Task: estimate the SCAN result for body-centered cubic Ag.
Answer: atomic volume 17.1 Å³/atom
Experimentally, Ag (Fm-3m) has a volume of 16.87 Å³/atom (diffraction).

Task: estimate the LDA result for trigonal ordered CdS0.5Se0.5 (space group P3m1, #156).
Answer: heat of formation -0.59 eV atom⁻¹

Task: estimate the SevenNet-0+D3(BJ) (machine-learned potential) result for monoclinic ordered Ge0.5Si0.5O2 (space group C2, #5).
Answer: atomic volume 15.2 Å³/atom

Q: What does GGA-PBEsol give for MgZnSnO4 (space group Imma)?
A: The heat of formation is -1.97 eV atom⁻¹.

Q: What does GGA-PBEsol give for monoclinic Cu2GaInO4 (space group P2/m, #10) (remark: doubtful)?
A: The harmonic mean of the directional hole effective masses is 1.082 mₑ.

Task: estimate the GGA-PBEsol result for hexagonal BaFe2S4 (space group P6_322, #182) (uniaxial [11-20] strain of -1%).
Answer: net magnetic moment μ 0.00 μ_B/atom

Q: What does PBE+D3(BJ) give for hexagonal GaGeLi (space group P6_3mc, #186) ((0001) biaxial strain, ε = -2%) (remark: doubtful)?
A: The near-Fermi-level density of states (DOS, window half-width ≈ 0.2 eV) is 0.058 states/eV per atom.

Task: estimate the PBE+U result for AgSbCrO4 (space group Imma).
Answer: maximum site-projected spin moment 3.700 μ_B

Task: estimate the r²SCAN result for Heusler CoCu2Sn (pressurized to 2 GPa) (remark: doubtful: the run may have ended in a false, metastable or unconverged electronic or spin state).
Answer: net magnetic moment μ 0.36 μ_B/atom

Q: What does PET-MAD-S 1.6 (machine-learned potential) give for rhombohedral CSi6Sn (space group R3m, #160)?
A: The elastic tensor component C44 is 51.88 GPa, the ν_VRH is 0.255, the Vickers hardness predicted by an empirical model is 8.489 GPa, the longitudinal sound speed in the polycrystalline material is 7.173 km/s, the transverse sound velocity vt of the polycrystalline aggregate is 4.116 km/s and the elastic Debye temperature θD is 512.7 K.

Q: What does SevenNet-0 (machine-learned potential) give for LuFe2Pb2 (space group I4/mmm) (remark: doubtful: it relaxed to a cell whose proportions differ from the given one's by over 8%)?
A: The heat of formation is 0.10 eV atom⁻¹.

Q: What does LDA give for hexagonal FSbSn (space group P-6m2, #187) (pressurized to 4 GPa)?
A: The atomic volume is 18.8 Å³/atom.

Q: What does HSE06@PBE give for CdZn3O4 (space group P3m1)?
A: The calculated E_gap is 1.65 eV.
As measured, CdZn3O4 (alloy, P63mc) has a band gap of 2.46 eV (film, near-band-edge luminescence).

Q: What does LDA give for trigonal ordered Ga0.5Al0.5N (space group P3m1, #156) (remark: without LO-TO splitting)?
A: The ω_max(Γ) is 716 1/cm.

Task: estimate the rVV10 result for trigonal ordered Hf0.75Ti0.25S2 (space group P-3m1, #164).
Answer: lattice parameter along the a axis 3.619 Å, c 23.24 Å, theoretical density 5.289 g/cc and average nearest-neighbour interatomic distance 2.541 Å

Q: What does MACE-MPA-0 (machine-learned potential) give for rhombohedral LaSm (space group R-3m, #166)?
A: The elastic tensor component C44 is 17.08 GPa, the ν_VRH is 0.230, the longitudinal sound speed in the polycrystalline material is 2.849 km/s, the transverse sound velocity vt of the polycrystalline aggregate is 1.688 km/s and the elastic Debye temperature θD is 169.4 K.